{"formula": "Ta2NiS6", "sg": "C2/m", "case": "two-dimensional crystal, number of layers: 2", "xc": "HSE06+D3(BJ)", "ionization potential [eV]": 5.90}
{"formula": "M'-TaYO4", "xc": "HSE06", "calculated widest gap near the Fermi level [eV]": 5.764, "calculated gap between filled and empty levels [eV]": 5.764, "lab value": "optical gap = 5.1 eV (at an unstated temperature, from absorption and luminescence, on a powder)"}
{"formula": "CdPb4STe4", "sg": "C2/m", "case": "neutral Te_Pb (next to 3 S and 3 Te), 30-atom cell, chemical potentials of the pure elements", "xc": "r2SCAN", "formation energy [eV]": 1.96}
{"formula": "PtMgP", "sg": "Pmc21", "xc": "r2SCAN-L", "density of states within about 0.4 eV of the Fermi level [states/eV per atom]": 0.230}
{"formula": "ScSb3Se4Te2", "sg": "P1", "case": "neutral V_Sb (site 2 of 3), supercell size: 30 atoms", "xc": "r2SCAN+D3(BJ)", "mean outward shift of the defect site's first shell of neighbours [Å]": 0.038, "largest shift of a host atom [Å]": 0.191}
{"formula": "ScSH", "sg": "P-6m2", "case": "(11-20) facet, thickness t = 3.5 Å", "xc": "HSE03", "ionization potential [eV]": 6.62}
{"formula": "AgNiO2", "case": "(100) film, about 10 Å thick (on the ordered crystal's own axes)", "xc": "LDA", "density of states within about 0.2 eV of the Fermi level [states/eV per atom]": 0.543, "spin polarisation near the Fermi level [%]": 5.33, "largest spin moment on one atom [μB]": 0.552}
{"formula": "Pt2Ru", "sg": "I4/mmm", "case": "(001) facet, thickness t = 11.7 Å", "xc": "HSE06", "calculated band gap [eV]": 0.00}